DFT results

V3Mo3Sn2 [R-3], 2 + 2 superlattice by HSEsol -> N(E) within ~0.4 eV of EF 0.398 states/eV per atom
AgSbTe [Pnma] by LDA -> N(E) within ~0.4 eV of EF 0.154 states/eV per atom
Zr4CN2 [I-4m2] by r2SCAN -> N(E) within ~0.4 eV of EF 0.504 states/eV per atom
tetragonal CoZn3 [#139] by HSE06 -> N(E) within ~0.4 eV of EF 0.392 states/eV per atom
tetragonal CoIrMo2 [#139] by PBEsol -> N(E) within ~0.4 eV of EF 0.676 states/eV per atom, Hill-averaged shear modulus GH 154.7 GPa, isotropic Young's modulus in the Voigt–Reuss–Hill (VRH) scheme 397.9 GPa, single-crystal elastic constant C11 420.5 GPa, single-crystal elastic constant C12 278.7 GPa, single-crystal elastic constant C13 221.2 GPa
trigonal WCrZn2N4 [#156], superlattice with 1/1 periodicity by SOGGA -> N(E) within ~0.4 eV of EF 0.132 states/eV per atom
NiPt2Zn [P4/mmm] by v2-sregTM (remark: doubtful: the cells may be in different spin or electronic states, so their differences needn't come from the stated change) -> N(E) within ~0.4 eV of EF 0.919 states/eV per atom
orthorhombic GaAlNi2Pd2Pt2 [#47], superlattice with 1/1 periodicity by HISS -> N(E) within ~0.4 eV of EF 0.175 states/eV per atom, spin polarisation of the electronic states near the Fermi level -7.98 %, largest atomic spin magnetic moment 0.931 μB
trigonal ordered Fe2In0.5Ga0.5 [#164], superlattice with 1/1 periodicity by PBEsol+SOC -> N(E) within ~0.4 eV of EF 0.566 states/eV per atom, largest atomic spin magnetic moment 2.267 μB, maximum on-site orbital magnetic moment (absolute value) 0.053 μB
rhombohedral Lu2SbBi [#166] by PBEsol -> N(E) within ~0.4 eV of EF 0.173 states/eV per atom
rhombohedral ordered ScAs0.5Sb0.5 [#166] by PBEsol -> N(E) within ~0.4 eV of EF 0.228 states/eV per atom
MnFe2Si [Fm-3m] by rMS-RPBEl -> N(E) within ~0.4 eV of EF 0.724 states/eV per atom, largest atomic spin magnetic moment 2.600 μB
trigonal NbZrC [#164], superlattice with 4/4 periodicity by HSE06 -> N(E) within ~0.4 eV of EF 0.413 states/eV per atom
orthorhombic Ni2Cr2WMo [#51], superlattice with 2/2 periodicity by r2SCAN -> N(E) within ~0.4 eV of EF 1.084 states/eV per atom
orthorhombic RuNiSrSiGe [#44], superlattice with 3/3 periodicity by r2SCAN -> N(E) within ~0.4 eV of EF 0.402 states/eV per atom
cubic AuCr3 [#223] by r2SCAN -> N(E) within ~0.4 eV of EF 1.078 states/eV per atom
CoNi [P4/nmm], 2 + 2 superlattice by LDA (VWN) -> N(E) within ~0.4 eV of EF 1.255 states/eV per atom, spin polarisation of the electronic states near the Fermi level -52.35 %, largest atomic spin magnetic moment 1.604 μB [experiment: CoNi (Fm-3m): ordered moment 1.8 μB (for Co, neutron diffraction)]
cubic RhCoCr4 [#216], superlattice with 1/1 periodicity by HISS -> N(E) within ~0.4 eV of EF 0.472 states/eV per atom
Ti [Im-3m] by rSCAN -> N(E) within ~0.4 eV of EF 2.181 states/eV per atom
B19 AuTi martensite by PBEsol+SOC -> N(E) within ~0.4 eV of EF 1.076 states/eV per atom, largest atomic spin magnetic moment 0.405 μB, maximum on-site orbital magnetic moment (absolute value) 0.004 μB [experiment: ordered moment 0.15 μB (orthorhombic Pmma, for Ti, neutron diffraction)]
tetragonal Al2Ag2La [#139] by MS-PBEl -> N(E) within ~0.4 eV of EF 0.614 states/eV per atom
HfZrTeSe [Pm], 1 + 1 superlattice by vdW-DF-cx -> N(E) within ~0.4 eV of EF 0.397 states/eV per atom
trigonal Rh2HfAsP [#156], superlattice with 3/3 periodicity by PBEsol -> N(E) within ~0.4 eV of EF 0.501 states/eV per atom
tetragonal Ni2Ta3 [#139] by HSE06 -> N(E) within ~0.4 eV of EF 0.574 states/eV per atom
tetragonal InCo2Nb2 [#127] by r2SCAN -> N(E) within ~0.4 eV of EF 0.662 states/eV per atom
tetragonal TiTa [#123], superlattice with 3/3 periodicity by WC -> N(E) within ~0.4 eV of EF 1.740 states/eV per atom
TaCoNiAl [F-43m], 1 + 1 superlattice by HSE06 -> N(E) within ~0.4 eV of EF 0.643 states/eV per atom, highest Γ-point phonon frequency of the simulation cell 310.2 cm-1
YPtNiIn [P63mc] by vdW-DF-C09 -> N(E) within ~0.4 eV of EF 0.609 states/eV per atom
Ba2Ca2Mg3Cd [Cmm2], 2 + 2 superlattice by HSE06 -> N(E) within ~0.4 eV of EF 0.759 states/eV per atom
rhombohedral ordered Hf1.5Zr1.5N [#155], superlattice with 1/1 periodicity by SCAN+rVV10 -> N(E) within ~0.4 eV of EF 0.688 states/eV per atom
cubic ruthenium dioxide [#205] by MS-PBEl -> N(E) within ~0.4 eV of EF 0.493 states/eV per atom
tetragonal Ga2WNb2Ta [#99], superlattice with 1/1 periodicity by r²SCAN+rVV10 -> N(E) within ~0.4 eV of EF 0.617 states/eV per atom